DFT results

SevenNet-l3i5 (machine-learned potential) gives Pd2PtNi5 in P4/mmm a volume per atom of 12.8 Å^3/atom.
AM05 predicts that SiGe in Pmma (-1% biaxial strain in the (010) plane) has a volume per atom of 21.2 Å^3/atom.
GGA-PBEsol gives Li3As in No. 194 a volume per atom of 16.0 Å^3/atom. Experiment gives Li3As (P63/mmc) a volume of 16.27 Å³/atom (diffraction).
GGA-PBE predicts that Ga4AsP3 in No. 215 (uniaxially strained by -2.4% along [110]) has a volume per atom of 21.2 Å^3/atom.
GGA-PBEsol gives Sn2FeNbO6 in P4/mmm (at 3 GPa) a volume per atom of 11.8 Å^3/atom.
rev-vdW-DF2 gives Ge3Ga2Te6 in No. 160 ((0001) plane strained biaxially by +3%) a volume per atom of 27.9 Å^3/atom.
rev-vdW-DF2 predicts that CuSnO2 in No. 99 ((001) plane strained biaxially by +1.5%) has a volume per atom of 15.5 Å^3/atom.
revTPSS gives SnSi2O6 in No. 5 ((001) plane strained biaxially by -0.8%) a volume per atom of 14.2 Å^3/atom.
MACE-MPA-0+D3(BJ) (machine-learned potential) gives HfGeO4 in No. 18 a volume per atom of 10.7 Å^3/atom. In the lab, HfGeO4 (I41/a) shows a volume of 10.34 Å³/atom (diffraction).
PET-MAD-S 1.6 (machine-learned potential) gives TaNbO5 in Pmn21 a volume per atom of 13.9 Å^3/atom.
Stillinger-Weber (force field) predicts that HgZnS2 in No. 156 has a volume per atom of 22.3 Å^3/atom.
PBE+D4 gives Sb2SeTe2 in No. 160 ((0001) plane strained biaxially by +0.8%) a volume per atom of 30.2 Å^3/atom. Experimentally, unstrained Sb2SeTe2 (R-3m) has a volume of 30.32 Å³/atom (302 K, diffraction).